Simulation summary

| Crystal | Space group | System | Method | Calculated E_gap [eV] | measured |
|---|---|---|---|---|---|
| rhombohedral AgCN (silver cyanide) | R3m | biaxial ε∥ = +0.5%, (11-20) plane | GLLB-SC | 6.00 | - |
| Ba2UCuS6 | Fm-3m | - | r²SCAN | 0.00 | - |
| NaCa3Ta4N8 | R-3m | -0.75% uniaxial strain along [11-20] | r²SCAN | 0.00 | - |
| tetragonal Cs₂RbNbOF₅ | I4mm | biaxial ε∥ = +1%, (100) plane | r²SCAN | 0.00 | - |
| monoclinic Sn₄Pb₂S₃Te₃ | Pm | - | HSE06 | 0.28 | - |
| rhombohedral Mg₂InSbO₆ | R3 | - | LDA | 2.41 | - |
| Ga2TeSe | P-3m1 | at 4 GPa | LDA | 0.00 | GaTe0.5Se0.5 (alloy, monoclinic, C2/m): band gap 1.8 eV (nanostructure, photoluminescence) |
| La2NiCu | Amm2 | +6.75% shear strain between [100] and [001] | v2-sregTM | 0.00 | - |